{"compound": "LiCa₂C₃H", "space_group": "P4/mbm, tetragonal", "method": "Pollmann-Büttner model on r²SCAN, with the ions' screening", "binding energy of the direct exciton including lattice screening [eV]": 0.007, "radius of the direct exciton with lattice screening [Å]": 27.7}
{"compound": "In2TeSe2", "space_group": "Cc", "method": "r²SCAN+rVV10", "atomic volume [Å³/atom]": 31.4}
{"compound": "Ta₂WOs", "space_group": "P4/mmm, tetragonal", "method": "r²SCAN", "ρ [g/cm3]": 18.66, "energy above the lowest-energy combination of other phases [meV per atom]": 28, "cohesive energy [eV atom⁻¹]": 8.32, "N(EF) [per eV per atom]": 0.30}
{"compound": "Na₂SnGeBr₆", "space_group": "R3, rhombohedral", "method": "at 0 K, r²SCAN+rVV10", "largest component of the clamped Pockels tensor [pm/V]": 41.45, "largest product of refractive index cubed and clamped Pockels coefficient [pm/V]": 323.3, "maximum clamped electro-optic figure of merit n³r/ε (ε along the field) [pm/V]": 30.33}
{"compound": "ScZr₂Ru₂Cu", "space_group": "P-3m1, trigonal", "method": "GGA-PBE", "atomic volume [Å³/atom]": 17.3}
{"compound": "calcium monophosphide (CaP)", "space_group": "P-62m, hexagonal", "method": "r²SCAN", "largest principal effective mass of holes [m_e]": 0.68, "energy separation between the highest and second-highest valence bands at the VBM k-point [eV]": 0.00, "closest approach in energy of the next band to the lowest conduction band in the vicinity of the CBM [eV]": 0.26, "minimum VB1–VB2 splitting over states near the VBM [eV]": 0.00, "larger of the average electron and hole effective masses [m_e]": 0.54}
{"compound": "CsDy₂Cu₃S₅", "space_group": "Cmc2₁, orthorhombic", "method": "r²SCAN", "atomic volume [Å³/atom]": 21.4, "measured": "CsDy2Cu3S5 (Cmcm): volume 21.55 Å³/atom (diffraction)"}
{"compound": "Y₂Zr₃O₉", "space_group": "P1, triclinic", "method": "r²SCAN", "calculated band gap [eV]": 4.67}
{"compound": "BaMg₂Hg₂", "space_group": "I4/mmm, tetragonal", "system": "wavelength: 555, thickness: 10", "method": "PBEsol, from the optical spectrum", "Drude plasma frequency [eV]": 5.33}
{"compound": "antimony selenide iodide (SbSeI)", "space_group": "Pnma, orthorhombic", "method": "r²SCAN, of the electrons alone, at long wavelengths", "optical birefringence": 0.918, "n": 3.130}
{"compound": "AgHgGaSe₃", "space_group": "C2, monoclinic", "method": "r²SCAN+rVV10", "ρ [g/cm3]": 6.66, "energy above the lowest-energy combination of other phases [meV per atom]": 27, "cohesive energy [eV atom⁻¹]": 2.91}
{"compound": "Fe2NiRh", "space_group": "I4/mmm", "method": "r²SCAN", "ρ [g/cm3]": 9.10, "cohesive energy [eV atom⁻¹]": 4.97, "N(EF) [per eV per atom]": 0.801}
{"compound": "Y₂Tl₂C", "space_group": "P-3m1, trigonal", "method": "r²SCAN+rVV10, from the Fermi surface", "directionally averaged Drude plasma energy [eV]": 4.14}
{"compound": "SrCO3", "space_group": "Ama2", "method": "r²SCAN", "static dielectric constant κ": 7.8, "measured": "SrCO3 (strontianite): static permittivity 8.85 (at 167 kHz)"}
{"compound": "BaCaCdBiAs", "space_group": "Cmc21", "method": "r²SCAN", "net magnetic moment μ [μB per atom]": 0.00}
{"compound": "LiWO₃(OH)·H₂O", "space_group": "P2₁, monoclinic", "method": "HSE", "calculated minimum direct band gap [eV]": 3.74}